* zinc-blende GaN (F-43m), at 6 GPa: GFN1-xTB (tight binding) volume 12.2 Å³/atom; vs lab value: GaN (P63mc) at ambient pressure: volume = 11.52 Å³/atom (diffraction)
* NbS2, 2D sheet, biaxial in-plane strain ε = +2%: DFT-PBE density of states at the Fermi level 0.987 states/eV per atom, mean in-plane stress, positive in tension 2.774 N/m
* ZnCdGaAl3O8 (R3m), (0001) in-plane biaxial strain of +1.5%, no out-of-plane cell relaxation: DFT-r2SCAN hole mass (harmonic mean over directions) 1.662 m_e
* Ta2Nb2WSi5 (R-3m): PET-OMat-S (machine-learned potential) lowest optical phonon at the zone centre (negative if imaginary) 64.15 cm⁻¹